{"compound": "Ba2CaO3", "space_group": "C2/c", "method": "DD-r2SCANH", "theoretical lowest direct bandgap [eV]": 5.712}
{"compound": "NaLiZrSe3", "space_group": "C2/m", "system": "-1.6% biaxial strain in the (001) plane", "method": "HSE", "theoretical lowest direct bandgap [eV]": 2.049, "E_strained − E_unstrained [meV per atom]": 3.506, "mean in-plane stress (negative in compression) [GPa]": -1.604}
{"compound": "wurtzite-kesterite Ag2ZnSiS4", "system": "(010) plane strained biaxially by +3%", "method": "HSE", "theoretical lowest direct bandgap [eV]": 2.867, "E_strained − E_unstrained [meV per atom]": 11.17, "mean in-plane stress (negative in compression) [GPa]": 2.744, "measured": "unstrained Ag2ZnSiS4 (monoclinic, Pc): band gap 3.28 eV (direct)"}
{"compound": "RbLiWO4", "space_group": "I-4, no. 82", "method": "HSE", "theoretical lowest direct bandgap [eV]": 6.391}
{"compound": "AlB2N3", "space_group": "Cm, no. 8", "system": "external pressure of 5 GPa", "method": "mTASK", "theoretical lowest direct bandgap [eV]": 5.036}
{"compound": "HgBeZn2S4", "space_group": "R3m", "method": "HSE", "theoretical lowest direct bandgap [eV]": 2.033, "directionally averaged hole effective mass (harmonic mean) [m₀]": 0.559}
{"compound": "LaScInN3", "space_group": "Imm2, no. 44", "method": "PBE0", "theoretical lowest direct bandgap [eV]": 2.139}
{"compound": "In2Al2P3As", "space_group": "P-4m2", "system": "+3% uniaxial strain along [110], other dimensions held", "method": "DD-r2SCANH", "theoretical lowest direct bandgap [eV]": 2.014}
{"compound": "BaYTe2F", "space_group": "P4/mmm, no. 123", "method": "GGA-PBEsol", "theoretical lowest direct bandgap [eV]": 0.640}
{"compound": "InGaMgO4", "space_group": "R3m", "method": "evGW0@r2SCAN", "theoretical lowest direct bandgap [eV]": 4.095}
{"compound": "MgPb2SnS4", "space_group": "P2/m, no. 10", "system": "+2.4% strain applied along the [100] axis", "method": "HISS", "theoretical lowest direct bandgap [eV]": 0.309}
{"compound": "CdSnZn2Te4", "space_group": "I-4", "system": "-0.75% uniaxial strain along [001]", "method": "HSE", "theoretical lowest direct bandgap [eV]": 1.866, "E_strained − E_unstrained [meV per atom]": 0.114, "longitudinal stress in uniaxial tension (+) or compression (−) [GPa]": -0.139}
{"compound": "BaHfP2O8", "space_group": "C2/m, no. 12", "method": "QSGW", "theoretical lowest direct bandgap [eV]": 9.068}
{"compound": "Ag2SiS3", "space_group": "Cc, no. 9", "system": "external pressure of 2 GPa", "method": "r2SCANh", "theoretical lowest direct bandgap [eV]": 2.615}
{"compound": "SrHfO3", "space_group": "Cmcm", "method": "GW (G0W0@HSE06)", "theoretical lowest direct bandgap [eV]": 5.305, "measured": "SrHfO3 (Pnma): band gap 6.1 eV (film, spectroscopic ellipsometry)"}
{"compound": "RbK2ScCl6", "space_group": "R-3", "system": "+1.5% uniaxial strain along [11-20]", "method": "HSE", "theoretical lowest direct bandgap [eV]": 5.896}